| compound | space group | system | measured | theory | remark | result |
|---|---|---|---|---|---|---|
| TbPt2Be2 | I4/mmm | neutral Tb vacancy | - | r²SCAN | 4f moments left out | vacancy-induced change in total magnetic moment 0.00 Bohr magnetons |
| eta-Hf₃N₂ | - | face: (1 1 0), rich: N | - | r²SCAN | - | surface energy of the most stable (110) termination in the N-rich limit 2.58 J/m²; WF of the (110) termination with the lowest surface energy at the N-rich chemical potential limit 3.20 eV |
| Zr₂AgCd | P4mm | - | - | r²SCAN | - | atomic volume 21.1 Å³/atom |
| Li₂Zn₃Ge₆O₁₆ | P2₁ | - | - | r²SCAN | - | calculated E_gap 3.55 eV |
| In8Ga16Al7SbO48 | C2 | - | - | r2SCANh | - | atomic volume 11.2 Å³/atom |
| BaPdTeO₆(0001) | P312 | - | - | r²SCAN | - | surface energy per unit area 0.89 J/m² |
| Sc₂O | P3̄m1 | - | - | r²SCAN | - | total magnetic moment per atom 0.00 μ_B/atom |
| Cs₈Sm₇GaGe₈Se₃₂ | P1 | - | - | HSEsol | - | formation energy per atom -1.25 eV atom⁻¹ |
| Bi2InSe4 | R-3m | (0001) surface | - | RPBE | - | DFT-RPBE CO adsorption energy -0.01 eV |
| BaMgO2 | Cmcm | - | - | r²SCAN | - | D_calc 5.11 g/cm³; decomposition energy (negative if stable) 74 meV/atom; crystal binding energy relative to isolated atoms 5.15 eV atom⁻¹ |
| Y₅Si₄(201̄) | P2₁/c | - | - | r²SCAN | - | WF 3.30 eV |
| Sr₂₄Hf₅SnO₃₆ | P3̄ | - | - | r²SCAN | - | D_calc 5.94 g/cm³; decomposition energy (negative if stable) 60 meV/atom; crystal binding energy relative to isolated atoms 5.87 eV atom⁻¹ |
| Fe7Ni5 | Cmmm | (201) surface | - | r²SCAN | - | r²SCAN ΔE_ads(F) -1.278 eV |
| alpha-MoB₂ | - | - | - | r²SCAN | - | total magnetic moment per atom 0.00 μ_B/atom |
| layered perovskite Sr₂MoO₄ | - | j: 0.2, double counting: following, kelvin: 600 | - | r2SCAN+DMFT at 600 K with J = 0.2 eV | - | percentage of magnetic-ion-derived states at the poorer edge of the DMFT gap Eg, reported as 0 if Eg is zero or set by a wide band 0.00 % |
| BaCaTe4 | P4/nbm | - | - | r2SCAN+rVV10 | - | total magnetic moment per atom 0.00 μ_B/atom |
| cryolite-type Na₃YF₆ | - | - | - | r2SCAN+rVV10 | - | G-modulus 21 GPa; elastic modulus 55 GPa |
| As3Te4 | R-3m | - | - | r2SCAN+rVV10 | - | D_calc 6.51 g/cm³; decomposition energy (negative if stable) 79 meV/atom; crystal binding energy relative to isolated atoms 2.67 eV atom⁻¹; total density of states (TDOS) at EF 0.49 per eV per atom |
| Gd₂PdAl₃ | P6₃/mmc | - | - | r²SCAN | - | atomic volume 19.8 Å³/atom |
| Nd₈NiGa₇O₂₄ | P1̄ | - | - | r2SCAN+U | 4f moments left out; the magnetic order is undecided | max. atomic moment 1.04 Bohr magnetons; Js 0.03 T; energy of the lowest non-ferromagnetic order relative to the ferromagnetic state 0.0 meV per magnetic atom |
| BaNdEuNbO6 | P-1 | - | - | r²SCAN | - | B0 138 GPa |
| Gd₂Mo₂O₇ | I4₁/a | - | - | r2SCAN+U | - | G-modulus 90 GPa; elastic modulus 234 GPa |
| Y₂MoO₆ | P2₁2₁2₁ | - | Y2MoO6 (C2/c): volume 12.70 Å³/atom (diffraction) | r2SCAN+U | - | atomic volume 12.9 Å³/atom |
| CoSn2 | C2/m | - | - | r²SCAN | - | formation energy per atom 0.08 eV atom⁻¹ |
| PaZrCo | P4/mbm | - | - | r²SCAN | - | D_calc 11.16 g/cm³; decomposition energy (negative if stable) 88 meV/atom; crystal binding energy relative to isolated atoms 5.74 eV atom⁻¹; total density of states (TDOS) at EF 1.02 per eV per atom |
| Chevrel-phase LaMo₆S₈(112̄0) | - | - | - | RPBE | - | oxygen adsorption energy calculated with the RPBE functional 0.13 eV; carbon adsorption energy calculated with the RPBE functional 3.31 eV; RPBE adsorption energy of C relative to that of O 3.178 eV |
| ScIr₃B₂(101̄0) | P6/mmm | - | - | r²SCAN | - | surface energy per unit area 2.30 J/m² |
| Zr₂NbSi₂ | P4/mbm | - | - | r²SCAN | - | D_calc 6.20 g/cm³; decomposition energy (negative if stable) -12 meV/atom; crystal binding energy relative to isolated atoms 6.34 eV atom⁻¹; total density of states (TDOS) at EF 0.36 per eV per atom |
| ZrRhP(001) | Pnma | - | - | r²SCAN | - | WF 3.93 eV |
| 1T-TiS₂ | P3̄m1 | H interstitial defect | - | a hydrogen-like model (on r2SCAN+rVV10's band mass) | a hydrogen-like estimate | depth ΔE of the deepest defect level from the closer of Ec and Ev 0.00 eV; donor energy level below the bottom of the conduction band 0.00 eV |
| Ca₃Mg₂Ni₁₃ | R3̄m | - | - | r²SCAN | - | total magnetic moment per atom 0.25 μ_B/atom |
| Cu5Si | P-62m | - | Cu5Si (γ, β-Mn type, P4132): density 7.94 g/cm³ | GGA-PBEsol | - | D_calc 8.38 g/cm³; decomposition energy (negative if stable) 6 meV/atom; total density of states (TDOS) at EF 0.33 per eV per atom |